Simulation summary

Compound & Symmetry & System & Theory & Remark & Result & measured \\
\hline
Al2InAs & P63/mmc & at 2 GPa & DFT (PBEsol) & - & density of states N(E) averaged over approximately E$_{F}$ ± 0.2 eV 0.430 states/eV per atom & - \\
cubic La$_{2}$RuAlO$_{6}$ & Fm-3m & - & DFT (PBE) & - & density of states N(E) averaged over approximately E$_{F}$ ± 0.2 eV 0.425 states/eV per atom & - \\
monoclinic Zr$_{2}$TaTiSi$_{4}$ & Pm & - & revPBE & - & density of states N(E) averaged over approximately E$_{F}$ ± 0.2 eV 0.426 states/eV per atom & - \\
hexagonal CrMoN$_{2}$ & P6$_{3}$/mmc & +3.6% equibiaxial strain in (0001) & LDA (VWN) & - & density of states N(E) averaged over approximately E$_{F}$ ± 0.2 eV 0.673 states/eV per atom & - \\
hexagonal WC & P-6m2 & at 4 GPa & DFT (PBEsol) & - & density of states N(E) averaged over approximately E$_{F}$ ± 0.2 eV 0.145 states/eV per atom; ħω_p (directional average) 3.390 eV; ab-plane unscreened plasma frequency 3.407 eV; Drude plasma frequency for light polarized along c 3.357 eV; bulk resistivity × MFP, directional mean 24.22 10⁻¹⁶ Ω m²; basal-plane ρλ 23.19 10⁻¹⁶ Ω m² & - \\
romarchite (SnO) & - & +0.8% equibiaxial strain in (001) & DFT-LDA & - & density of states N(E) averaged over approximately E$_{F}$ ± 0.2 eV 0.039 states/eV per atom; strain energy 1.196 meV atom⁻¹; direction-averaged in-plane stress σ$_{ip}$ (positive for tension) 1.494 GPa & - \\
trigonal ordered SnS$_{1.5}$Se$_{0.5}$ & P3m1 & - & r2SCAN meta-GGA & doubtful & density of states N(E) averaged over approximately E$_{F}$ ± 0.2 eV 0.080 states/eV per atom & - \\
tetragonal CuGeO$_{2}$ & P4/nmm & - & vdW-DF-cx & - & density of states N(E) averaged over approximately E$_{F}$ ± 0.2 eV 0.337 states/eV per atom & - \\
tetragonal CuBiS$_{2}$ & P4/mmm & - & LDA (VWN) & - & density of states N(E) averaged over approximately E$_{F}$ ± 0.2 eV 0.327 states/eV per atom; ⟨v$_{F}$⟩ 3.276 10⁵ m/s & - \\
fcc Co & - & - & DFT-LDA & - & density of states N(E) averaged over approximately E$_{F}$ ± 0.2 eV 1.096 states/eV per atom; ⟨v$_{F}$⟩ 3.947 10⁵ m/s; spin polarisation in the vicinity of the Fermi level -73.54 %; G$_{Hill}$ 124.4 GPa; isotropic Young's modulus in the Voigt–Reuss–Hill (VRH) scheme 323.1 GPa; second-order elastic constant C$_{11}$ 368.3 GPa & Young's modulus = 199.7 GPa (β (fcc), 298 K), C11 = 225 GPa (298 K); Co (P63/mmc): shear modulus = 77.5 GPa (0 K) \\
stannite Cu$_{2}$MnSnS$_{4}$ & - & - & DFT-LDA & - & density of states N(E) averaged over approximately E$_{F}$ ± 0.2 eV 0.297 states/eV per atom; spin polarisation in the vicinity of the Fermi level 20.47 %; maximum local spin moment 3.721 μB & ordered moment = 4.28 μB (single crystal, for Mn, 2 K, single-crystal neutron diffraction) \\
antiperovskite Cr3GaN & Pm-3m & -3.6% biaxial strain in the (001) plane, other dimensions held & DFT (PBE) & - & density of states N(E) averaged over approximately E$_{F}$ ± 0.2 eV 0.937 states/eV per atom; strain energy 60.87 meV atom⁻¹; direction-averaged in-plane stress σ$_{ip}$ (positive for tension) -26.50 GPa & - \\
trigonal GeSi$_{2}$C$_{2}$Sn & P3m1 & +3.6% equibiaxial strain in (0001) & MS2 & - & density of states N(E) averaged over approximately E$_{F}$ ± 0.2 eV 0.066 states/eV per atom & - \\
rhombohedral Fe$_{2}$CuNi & R-3m & - & vdW-DF-cx & - & density of states N(E) averaged over approximately E$_{F}$ ± 0.2 eV 0.857 states/eV per atom; ⟨v$_{F}$⟩ 3.306 10⁵ m/s; spin polarisation in the vicinity of the Fermi level -41.18 %; maximum local spin moment 2.325 μB & - \\
Ba2RuSnO6 & P4/mmm & +1% uniaxial strain along [100] & revTPSS & - & density of states N(E) averaged over approximately E$_{F}$ ± 0.2 eV 0.265 states/eV per atom; spin polarisation in the vicinity of the Fermi level -74.01 %; maximum local spin moment 1.474 μB & - \\
tetragonal BaFe2As2 & I4/mmm & -1% biaxial strain in the (001) plane & revPBE & doubtful & density of states N(E) averaged over approximately E$_{F}$ ± 0.2 eV 0.700 states/eV per atom & - \\
orthorhombic TiTaRu$_{2}$ & Pmma & - & r2SCAN meta-GGA & - & density of states N(E) averaged over approximately E$_{F}$ ± 0.2 eV 0.621 states/eV per atom & - \\
cubic HfN & Fm-3m & lattice parameters set to InN values & optB88-vdW & - & density of states N(E) averaged over approximately E$_{F}$ ± 0.2 eV 0.358 states/eV per atom; ⟨v$_{F}$⟩ 9.604 10⁵ m/s; G$_{Hill}$ 109.7 GPa; isotropic Young's modulus in the Voigt–Reuss–Hill (VRH) scheme 269.8 GPa; second-order elastic constant C$_{11}$ 345.3 GPa; second-order elastic constant C$_{12}$ 76.33 GPa & unstrained HfN (Fm-3m): shear modulus = 141 GPa (isotropic average), C12 = 119 GPa (295 K, neutron scattering); unstrained HfN (NaCl type, Fm-3m): Young's modulus = 464 GPa; unstrained HfN (rock salt, Fm-3m): C11 = 679 GPa \\
HfReS2Se2 & P3m1 & - & PBE+D3(BJ) & - & density of states N(E) averaged over approximately E$_{F}$ ± 0.2 eV 0.530 states/eV per atom & - \\
rhombohedral Bi$_{3}$As$_{5}$ & R3m & under an applied pressure of 1 GPa & rev-vdW-DF2 & doubtful & density of states N(E) averaged over approximately E$_{F}$ ± 0.2 eV 0.076 states/eV per atom & - \\
NbWSe4 & P-6m2 & -3% uniaxial strain along [1-100] & rVV10 & - & density of states N(E) averaged over approximately E$_{F}$ ± 0.2 eV 0.489 states/eV per atom; strain energy 8.861 meV atom⁻¹; uniaxial stress (+ tensile, − compressive) -4.253 GPa & - \\
tetragonal HfMoC$_{2}$ & P4/mmm & - & DFT (PBEsol) & - & density of states N(E) averaged over approximately E$_{F}$ ± 0.2 eV 0.395 states/eV per atom; ⟨v$_{F}$⟩ 6.726 10⁵ m/s; G$_{Hill}$ 197.5 GPa; isotropic Young's modulus in the Voigt–Reuss–Hill (VRH) scheme 486.6 GPa; second-order elastic constant C$_{11}$ 538.7 GPa; second-order elastic constant C$_{12}$ 246.5 GPa & - \\
orthorhombic Ti$_{2}$CdPb & Pmmm & -1.5% equibiaxial strain in (001) & r2SCAN+rVV10 & - & density of states N(E) averaged over approximately E$_{F}$ ± 0.2 eV 0.707 states/eV per atom; ⟨v$_{F}$⟩ 3.343 10⁵ m/s; strain energy 5.322 meV atom⁻¹; direction-averaged in-plane stress σ$_{ip}$ (positive for tension) -2.966 GPa & - \\
rhombohedral NiRu & R-3m & +1.2% equibiaxial strain in (0001) & DFT (PBE) & - & density of states N(E) averaged over approximately E$_{F}$ ± 0.2 eV 1.545 states/eV per atom; ⟨v$_{F}$⟩ 3.011 10⁵ m/s; strain energy 6.054 meV atom⁻¹; direction-averaged in-plane stress σ$_{ip}$ (positive for tension) 6.033 GPa & - \\
monoclinic Bi$_{2}$Sb & C2/m & -1% strain applied along the [001] axis & rev-vdW-DF2 & doubtful & density of states N(E) averaged over approximately E$_{F}$ ± 0.2 eV 0.095 states/eV per atom & - \\
cubic RbBiO$_{3}$ & Pm-3m & -1.6% strain applied along the [110] axis & DFT (PBEsol) & - & density of states N(E) averaged over approximately E$_{F}$ ± 0.2 eV 0.418 states/eV per atom; strain energy 2.020 meV atom⁻¹; uniaxial stress (+ tensile, − compressive) -2.560 GPa & - \\
tetragonal MoCSi & I4mm & +1.6% biaxial strain in (001), no Poisson relaxation & DFT (PBEsol) & - & density of states N(E) averaged over approximately E$_{F}$ ± 0.2 eV 0.433 states/eV per atom; ⟨v$_{F}$⟩ 4.415 10⁵ m/s; strain energy 6.536 meV atom⁻¹; direction-averaged in-plane stress σ$_{ip}$ (positive for tension) 5.752 GPa & - \\
rhombohedral TiTaCN & R3m & lattice parameters set to TiWCN values & DFT (PBE) & - & density of states N(E) averaged over approximately E$_{F}$ ± 0.2 eV 0.324 states/eV per atom; ⟨v$_{F}$⟩ 6.852 10⁵ m/s & - \\
W3Ge2Si4 & Cm & +2.25% biaxial strain in the (100) plane, other dimensions held & DFT-LDA & doubtful & density of states N(E) averaged over approximately E$_{F}$ ± 0.2 eV 0.148 states/eV per atom & - \\
orthorhombic TaWMo$_{2}$P$_{4}$ & Pmm2 & -0.8% equibiaxial strain in (001) & r2SCAN meta-GGA & - & density of states N(E) averaged over approximately E$_{F}$ ± 0.2 eV 0.354 states/eV per atom; strain energy 2.912 meV atom⁻¹; direction-averaged in-plane stress σ$_{ip}$ (positive for tension) -3.887 GPa & - \\
rutile TaO$_{2}$ & - & - & DFT (PBEsol) & - & density of states N(E) averaged over approximately E$_{F}$ ± 0.2 eV 0.413 states/eV per atom & - \\
Au2Cu2InAg & I4mm & - & DFT (PBEsol) & - & density of states N(E) averaged over approximately E$_{F}$ ± 0.2 eV 0.343 states/eV per atom & - \\